Sn2MoTaS8 (Pmm2) (ε_biax = +0.5% in the (010) plane) was studied in PBE+D3(BJ), where its mean atomic volume equals 20.7 A^3/atom. When SnO2 (P42/mnm) is measured, the volume is 11.91 Å³/atom (diffraction). SnO2 (P21) was studied in MACE-MPA-0 (machine-learned potential) (remark: doubtful: it relaxed to a cell whose proportions differ from the given one's by over 8%), where its mean atomic volume equals 23.3 A^3/atom. Within DFT-LDA, B2NP (Pmm2) (at 0.5 GPa) is found to have a mean atomic volume of 11.6 A^3/atom. CdAuLu6 (Pm-3) (at 4 GPa) was studied in PET-OMat-S (machine-learned potential), where its mean atomic volume equals 24.3 A^3/atom. In the lab, GaN (P63mc) at ambient pressure shows a volume of 11.52 Å³/atom (diffraction). Within DFT (PBE), cubic gallium mononitride (at 4.5 GPa) is found to have a mean atomic volume of 11.5 A^3/atom. SnZrSe4 (P-4m2) was studied in PET-OMAD-S (machine-learned potential), where its mean atomic volume equals 24.5 A^3/atom. HfTiO4 (C2/m) (+1.6% biaxial strain in the (001) plane) was studied in PET-OMAD-S (machine-learned potential), where its mean atomic volume equals 12.8 A^3/atom. Within DFT (PBEsol), VTi2ZrSi4 (Pmm2) (at 8 GPa) is found to have a mean atomic volume of 14.2 A^3/atom.